Calculated properties

Q: What does LAK give for MnS2 [P-3m1]?
A: The calculated energy gap is 0.24 eV.
In experiments on MnS2 (Pa-3), the band gap is 2.0 eV (approximate value quoted from Zhou et al.).

Q: What does r2SCAN give for RbAlSi [P6_3/mmc, hexagonal] (on the lattice of KAlSi)?
A: The calculated energy gap is 0.49 eV.

Q: What does HSE06 give for LaAuS2 [P2_1/m, monoclinic] (+3.6% uniaxial strain along [100])?
A: The calculated energy gap is 2.29 eV.

Task: estimate the optB86b-vdW result for Ta5MoSi2 [P-4m2, tetragonal].
Answer: calculated energy gap 0.00 eV

Task: estimate the rVV10 result for Ca3Mn2O5 [Immm].
Answer: calculated energy gap 0.00 eV

Q: What does PBEsol give for A7 phosphorus [R-3m, rhombohedral]?
A: The calculated energy gap is 0.00 eV.
In experiments on P (black phosphorus), the band gap is 0.3 eV (multilayer).

Task: estimate the HSEsol result for Ti2C (dititanium carbide) [Pbcn, orthorhombic].
Answer: calculated energy gap 0.00 eV

Task: estimate the GW (G0W0@r²SCAN) result for PdCdF6 [R-3, rhombohedral].
Answer: calculated energy gap 4.90 eV

Q: What does GW (G0W0@HSE06) give for Au2SbAsS4 [P1, triclinic]?
A: The calculated energy gap is 1.50 eV.

Q: What does PBEsol give for Cu4Sn2S2Te3Se [P1, triclinic]?
A: The calculated energy gap is 0.00 eV.

Q: What does r2SCAN give for CdHg2Zn2Se5 [I-4m2] (+1% biaxial strain in the (001) plane)?
A: The calculated energy gap is 0.46 eV.

Q: What does DD-RSH-CAM give for ScCuS2 [P3m1, trigonal]?
A: The calculated energy gap is 2.44 eV.
Experimentally, ScCuS2 (P3m1) has a band gap of 2.05 eV (powder, diffuse reflection spectroscopy).

Task: estimate the HSE06 result for SrCuIn2Ge [I4mm, tetragonal] (on the lattice of SrAuIn2Ge).
Answer: calculated energy gap 0.00 eV

Q: What does HSE06 give for VMoAs2 [P-3m1, trigonal]?
A: The calculated energy gap is 0.00 eV.

Q: What does HSE06 give for KGaSiSeS3 [P1, triclinic]?
A: The calculated energy gap is 4.14 eV.

Q: What does M05 give for CaI2 (calcium iodide) [R-3m, rhombohedral]?
A: The calculated energy gap is 5.62 eV.
Experiment gives CaI2 (P-3m1) a band gap of 6.0 eV.

Q: What does HSEsol give for Zn2InPN4 [I-4, tetragonal]?
A: The calculated energy gap is 2.87 eV.

Q: What does HSE06 give for monoclinic Ba2BiTaO6 (-2% uniaxial strain along [001])?
A: The calculated energy gap is 3.48 eV.
When Ba2BiTaO6 (R-3) is measured, the band gap is 3.2 eV (film, 40 nm, optical absorption).

Task: estimate the HSE06 result for YSc2InP [P4/mmm, tetragonal].
Answer: calculated energy gap 0.00 eV

Q: What does PBEsol give for W2GeSi3 [P4/mmm, tetragonal]?
A: The calculated energy gap is 0.00 eV.

Task: estimate the r²SCAN+SOC result for YTi3 [P6_3/mmc, hexagonal].
Answer: calculated energy gap 0.00 eV

Q: What does SCAN+rVV10 give for Ca2NiPt3 [R-3m, rhombohedral]?
A: The calculated energy gap is 0.00 eV.

Task: estimate the HSEsol result for Ti3VNiZn [Imm2, orthorhombic] (remark: doubtful: it relaxed to a cell whose proportions differ from the given one's by over 8%).
Answer: calculated energy gap 0.00 eV

Task: estimate the vdW-DF3-opt1 result for YScIn2N4 [P4mm, tetragonal] (+2% biaxial strain in the (001) plane).
Answer: calculated energy gap 0.49 eV